Computed values

Ru7Mo3 (P-6m2) | PET-OMat-S (machine-learned potential) | atomic volume 14.4 Å3/atom
monoclinic Fe5Mn2Pd3 (P2/m) | DFT (PBEsol) (remark: doubtful) | atomic volume 12.2 Å3/atom
orthorhombic Bi9Cd4Sr9 (Pbam), (010) in-plane biaxial strain of +2% | r2SCAN+D3(BJ) | atomic volume 35.2 Å3/atom
tetragonal CuIn3Rh (I4mm) | DFT (PBEsol) | atomic volume 18.0 Å3/atom
keatite (SiO2) (P43212), -0.75% uniaxial strain along [001] | non-SCC DFTB (tight binding) | atomic volume 13.3 Å3/atom; vs lab value: unstrained SiO2 (P41212): volume 13.34 Å³/atom (diffraction)
α-quartz GeO2 (P3121), +1.5% uniaxial strain along [1-100] | DFT (PBEsol) | atomic volume 13.7 Å3/atom; vs lab value: unstrained GeO2 (P3221): volume 13.53 Å³/atom (diffraction)
hexagonal Co2Sn4Y3 (P-6) | r2SCAN+rVV10 | atomic volume 21.3 Å3/atom
cubic Pd7Zr (Fm-3m), at p = 3 GPa | SevenNet-l3i5 (machine-learned potential) | atomic volume 15.7 Å3/atom